DFT results

## Cu3FeS4 [P3m1]
HSE06 results
remark: the magnetic order is undecided
site magnetic moment (max.): 3.42 Bohr magnetons
spontaneous magnetization: 0.01 T
energy of the lowest non-ferromagnetic order relative to the ferromagnetic state: -74 meV per magnetic atom

## Ca19In8N7 [#225]
r2SCAN results
remark: the magnetic order is undecided
site magnetic moment (max.): 0.01 Bohr magnetons
spontaneous magnetization: 0.01 T
magnitude of the spin polarization at the Fermi level: 15 %

## Ca23AgHf4O32 [P2/m]
r2SCAN results
site magnetic moment (max.): 0.38 Bohr magnetons
spontaneous magnetization: 0.00 T
energy of the lowest non-ferromagnetic order relative to the ferromagnetic state: -3 meV per magnetic atom

## In3VO6 [#206]
r2SCAN+U results
site magnetic moment (max.): 1.59 Bohr magnetons
spontaneous magnetization: 0.00 T
energy of the lowest non-ferromagnetic order relative to the ferromagnetic state: -2 meV per magnetic atom

## Sr2RhO4 [I41/acd]
r2SCAN results
remark: the magnetic order is undecided
site magnetic moment (max.): 0.52 Bohr magnetons
spontaneous magnetization: 0.12 T
magnitude of the spin polarization at the Fermi level: 100 %
energy of the lowest non-ferromagnetic order relative to the ferromagnetic state: 1 meV per magnetic atom

## Ga3V(NO2)4(NO3)16 [#5]
r2SCAN+rVV10 results
remark: the magnetic order is undecided
site magnetic moment (max.): 1.60 Bohr magnetons
spontaneous magnetization: 0.02 T
energy of the lowest non-ferromagnetic order relative to the ferromagnetic state: 0.0 meV per magnetic atom

## CrSi17N24 [#6]
r2SCAN results
remark: the magnetic order is undecided
site magnetic moment (max.): 1.53 Bohr magnetons
spontaneous magnetization: 0.05 T
energy of the lowest non-ferromagnetic order relative to the ferromagnetic state: 0.0 meV per magnetic atom

## FeCuGa [#129]
r2SCAN results
site magnetic moment (max.): 2.55 Bohr magnetons
spontaneous magnetization: 0.75 T
magnitude of the spin polarization at the Fermi level: 16 %
energy of the lowest non-ferromagnetic order relative to the ferromagnetic state: 9 meV per magnetic atom

## Np2Ru3Ge [#166]
r2SCAN results
site magnetic moment (max.): 3.48 Bohr magnetons
spontaneous magnetization: 0.69 T
magnitude of the spin polarization at the Fermi level: 45 %
energy of the lowest non-ferromagnetic order relative to the ferromagnetic state: 104 meV per magnetic atom

## HfTe [#166]
r2SCAN+rVV10 results
remark: the magnetic order is undecided
site magnetic moment (max.): 0.09 Bohr magnetons
spontaneous magnetization: 0.06 T
magnitude of the spin polarization at the Fermi level: 29 %
energy of the lowest non-ferromagnetic order relative to the ferromagnetic state: 2 meV per magnetic atom

## Ba3Ti4O9 [C2]
r2SCAN+U results
site magnetic moment (max.): 0.65 Bohr magnetons
spontaneous magnetization: 0.00 T
energy of the lowest non-ferromagnetic order relative to the ferromagnetic state: -2 meV per magnetic atom

## CaMg30TiO32 [#123]
r2SCAN+U results
remark: the magnetic order is undecided
site magnetic moment (max.): 1.33 Bohr magnetons
spontaneous magnetization: 0.04 T
energy of the lowest non-ferromagnetic order relative to the ferromagnetic state: 0.0 meV per magnetic atom

## CrIrO4 [#65]
r2SCAN results
remark: the magnetic order is undecided
site magnetic moment (max.): 2.02 Bohr magnetons
spontaneous magnetization: 0.27 T
magnitude of the spin polarization at the Fermi level: 12 %
energy of the lowest non-ferromagnetic order relative to the ferromagnetic state: 3 meV per magnetic atom

## GdIrGe [#62]
r2SCAN+rVV10 results
site magnetic moment (max.): 7.07 Bohr magnetons
spontaneous magnetization: 0.00 T
magnitude of the spin polarization at the Fermi level: 0.00 %
energy of the lowest non-ferromagnetic order relative to the ferromagnetic state: -6 meV per magnetic atom

## CoRu5Al6 [Cmmm]
r2SCAN results
site magnetic moment (max.): 0.64 Bohr magnetons
spontaneous magnetization: 0.00 T
magnitude of the spin polarization at the Fermi level: 0.00 %
energy of the lowest non-ferromagnetic order relative to the ferromagnetic state: -6 meV per magnetic atom

## Ca3Cr2Ti3O12 [#230]
r2SCAN+U results
remark: the magnetic order is undecided
site magnetic moment (max.): 2.44 Bohr magnetons
spontaneous magnetization: 0.07 T
energy of the lowest non-ferromagnetic order relative to the ferromagnetic state: 0.0 meV per magnetic atom

## gamma-Fe
r2SCAN results
site magnetic moment (max.): 2.93 Bohr magnetons
spontaneous magnetization: 2.70 T
magnitude of the spin polarization at the Fermi level: 65 %
energy of the lowest non-ferromagnetic order relative to the ferromagnetic state: 296 meV per magnetic atom
measured: ordered moment = 0.7 μB (fcc, for Fe, metastable fcc phase); Fe (fcc, Fm-3m): saturation moment per atom = 2.5 μB (film, metastable fcc, epitaxial, high-spin, lattice constant 3.65 A)

## Zr3CoSi3 [#12]
r2SCAN results
site magnetic moment (max.): 0.92 Bohr magnetons
spontaneous magnetization: 0.00 T
magnitude of the spin polarization at the Fermi level: 0.00 %
energy of the lowest non-ferromagnetic order relative to the ferromagnetic state: -13 meV per magnetic atom

## Ho6OsO12 [#148]
r2SCAN+rVV10 results
remark: 4f moments left out; the magnetic order is undecided
site magnetic moment (max.): 0.91 Bohr magnetons
spontaneous magnetization: 0.09 T
energy of the lowest non-ferromagnetic order relative to the ferromagnetic state: -1 meV per magnetic atom

## ScFe2SiC [#63]
r2SCAN results
site magnetic moment (max.): 1.62 Bohr magnetons
spontaneous magnetization: 0.00 T
magnitude of the spin polarization at the Fermi level: 0.00 %
energy of the lowest non-ferromagnetic order relative to the ferromagnetic state: -81 meV per magnetic atom

## Ho2CoC [#71]
r2SCAN results
remark: 4f moments left out
site magnetic moment (max.): 1.15 Bohr magnetons
spontaneous magnetization: 0.00 T
magnitude of the spin polarization at the Fermi level: 0.00 %
energy of the lowest non-ferromagnetic order relative to the ferromagnetic state: -32 meV per magnetic atom

## Y15FeO16(O2)8 [Cm]
r2SCAN results
remark: the magnetic order is undecided
site magnetic moment (max.): 3.86 Bohr magnetons
spontaneous magnetization: 0.10 T
energy of the lowest non-ferromagnetic order relative to the ferromagnetic state: 0.0 meV per magnetic atom

## InWO4 [#65]
r2SCAN results
remark: the magnetic order is undecided
site magnetic moment (max.): 0.43 Bohr magnetons
spontaneous magnetization: 0.16 T
energy of the lowest non-ferromagnetic order relative to the ferromagnetic state: 0.0 meV per magnetic atom

## CuMg8Al15O32 [#166]
PBE0 results
remark: the magnetic order is undecided
site magnetic moment (max.): 1.10 Bohr magnetons
spontaneous magnetization: 0.04 T

## Na2CeMnO4 [#119]
r2SCAN+U results
site magnetic moment (max.): 4.18 Bohr magnetons
spontaneous magnetization: 0.00 T
energy of the lowest non-ferromagnetic order relative to the ferromagnetic state: -27 meV per magnetic atom

## Rb2NiO2 [I4/mmm]
r2SCAN+rVV10 results
site magnetic moment (max.): 1.27 Bohr magnetons
spontaneous magnetization: 0.00 T
energy of the lowest non-ferromagnetic order relative to the ferromagnetic state: -5 meV per magnetic atom

## Fe2Pd5 [#139]
r2SCAN results
remark: the magnetic order is undecided
site magnetic moment (max.): 3.35 Bohr magnetons
spontaneous magnetization: 0.93 T
magnitude of the spin polarization at the Fermi level: 54 %
energy of the lowest non-ferromagnetic order relative to the ferromagnetic state: 0.0 meV per magnetic atom

## Ca5Pb2SbBr16 [#1]
HSEsol results
remark: the magnetic order is undecided
site magnetic moment (max.): 0.37 Bohr magnetons
spontaneous magnetization: 0.01 T
energy of the lowest non-ferromagnetic order relative to the ferromagnetic state: 0.0 meV per magnetic atom

## Hf15VO32 [#1]
r2SCAN results
remark: the magnetic order is undecided
site magnetic moment (max.): 0.76 Bohr magnetons
spontaneous magnetization: 0.02 T
energy of the lowest non-ferromagnetic order relative to the ferromagnetic state: 0.0 meV per magnetic atom

## double perovskite Sr2CuTeO6
r2SCAN+rVV10 results
remark: the magnetic order is undecided
site magnetic moment (max.): 0.69 Bohr magnetons
spontaneous magnetization: 0.09 T
energy of the lowest non-ferromagnetic order relative to the ferromagnetic state: 0.0 meV per magnetic atom
measured: ordered moment = 0.69 μB (tetragonal double perovskite, powder, for Cu, 1.5 K, neutron diffraction)

## Zn15MoO16 [#8]
r2SCAN results
site magnetic moment (max.): 1.28 Bohr magnetons
spontaneous magnetization: 0.00 T
magnitude of the spin polarization at the Fermi level: 0.00 %
energy of the lowest non-ferromagnetic order relative to the ferromagnetic state: -15 meV per magnetic atom

## GdMnAl4 [Pmma]
r2SCAN results
site magnetic moment (max.): 7.18 Bohr magnetons
spontaneous magnetization: 0.58 T
magnitude of the spin polarization at the Fermi level: 69 %
energy of the lowest non-ferromagnetic order relative to the ferromagnetic state: -67 meV per magnetic atom